Simulation summary

[HSE06 hybrid DFT] cubic ZnZrIrNi (space group F-43m) (remark: without LO-TO splitting): highest-frequency Γ mode without LO–TO splitting = 217 cm⁻¹
[r2SCAN meta-GGA] monoclinic Lu2Si2Se7 (space group C2/m): volumetric mass density = 5.257 g cm⁻³, mean nearest-neighbour distance = 2.354 Å, lattice constant a = 9.043 Å, unit-cell edge length b = 11.17 Å, c lattice constant = 6.141 Å, angle between the a and c axes of the conventional cell = 102.4 degrees
[MS-B86bl] rhombohedral InGaPAs (space group R3m): average volume per atom = 25 Å3/atom
[SevenNet-l3i5 (machine-learned potential)] Ge3Si7 (space group Imm2) (remark: without LO-TO splitting): highest-frequency Γ mode without LO–TO splitting = 442 cm⁻¹ [measured: Ge3Si7 (alloy, Fd-3m): highest zone-centre phonon 499 cm⁻¹ (film, Raman)]